First-principles data

Pbcn Mo2C(101) on P-62m CaAgP(0001); r2SCAN+rVV10 (remark: this method failed a lab check: work of separation); work of separation 2.61 J/m²
Fddd RuAl2(001) on P63/mmc MoTe2(0001); r2SCAN+rVV10; work of separation 0.873 J/m²; shortest distance across 2.71 Å; interface dipole 0.200 eV
BaAg5(11-21)/CaSO4(001) junction; r2SCAN+rVV10 (remark: this method failed a lab check: work of separation); work of separation 0.438 J/m²
TeO2(110)/Ca3BiN(110) junction; r2SCAN+rVV10; work of separation 2.15 J/m²; shortest distance across 1.96 Å; interface dipole 1.98 eV
Ag(111)/Ba2ZnN2(110) junction, coincidence cell 4; r2SCAN+rVV10 (remark: this method failed a lab check: work of separation); work of separation 0.933 J/m²
D03 Fe3Ge; r2SCAN meta-GGA; largest atomic moment 2.71 μB; magnetisation 1.76 T; size of the spin polarisation at Fermi level 47 %; lead of parallel spins over the best other order 96 meV per magnetic atom; vs measured: saturation moment per atom = 1.323 μB (saturation magnetisation); Fe3Ge (Pm-3m): ordered moment = 2.2 μB (for Fe, by magnetisation measurements)
film of tetragonal ZrO2(101) on Cu2MgSiS4(010); r2SCAN+rVV10 with HSE06 band edges; valence offset (film less substrate) -2.93 eV; conduction offset (film less substrate) -0.342 eV
Pnma PdGe(101) on Im-3m W(100); r2SCAN+rVV10; work of separation 4.31 J/m²; shortest distance across 2.48 Å; contact potential 0.426 eV
2L-GaSe; r2SCAN+rVV10 (remark: this method failed a lab check: work of separation); work of separation 0.238 J/m²
Fm-3m LiCl(100) on P-3m1 La2O2S(01-11); r2SCAN+rVV10 with HSE06 band edges; valence offset (film less substrate) -1.61 eV; conduction offset (film less substrate) 2.20 eV
YSi(001) contact to SrTa4O11(11-20); r2SCAN+rVV10 with HSE06 band edges (remark: this method failed a lab check: a barrier's change between two metals on one substrate); electron barrier 0.725 eV; hole barrier 4.19 eV
ZnWO4(110)/Sr4As2O(001) junction, coincidence cell 2; r2SCAN+rVV10; work of separation 1.32 J/m²; shortest distance across 2.38 Å; interface dipole 1.81 eV
YNi2(110)/Ti3AlC(100) junction, coincidence cell 4; r2SCAN+rVV10; work of separation 3.59 J/m²; shortest distance across 1.95 Å; contact potential -0.304 eV
MgBr2 on ZrSe2; r2SCAN+rVV10 with HSE06 band edges; electron barrier from the lower sheet into the upper 2.79 eV
Ni5Ge3(100)/Cu(110) junction, coincidence cell 2; r2SCAN+rVV10; work of separation 3.29 J/m²; shortest distance across 2.30 Å; contact potential 0.285 eV
I41/amd Sn(100) on P-4m2 CdZnTe2(100) [zincblende (110)]; r2SCAN+rVV10 (remark: this method failed a lab check: work of separation); work of separation 0.420 J/m²